DFT results

monoclinic Zn2Al3 in C2/m; DFT-PBEsol; average DOS within approximately ±0.2 eV of the Fermi level: 0.355 states/eV per atom
monoclinic Cd2Sn2AsP3 in C2; PET-OMAD-S (machine-learned potential); B0: 60 GPa
rhombohedral antimony telluride in R-3m, two-dimensional crystal, 1L; HSE06+D3(BJ); calculated energy band gap: 1.02 eV; vs measured: bulk Sb2Te3 (layered quintuple-layer structure, R-3m): band gap = 0.2 eV (scanning tunneling spectroscopy)
thortveitite-type magnesium pyroarsenate, (110) surface plane, film thickness 5.1 Å; SevenNet-0+D3(BJ) (machine-learned potential); surface energy σ: 0.82 J m-2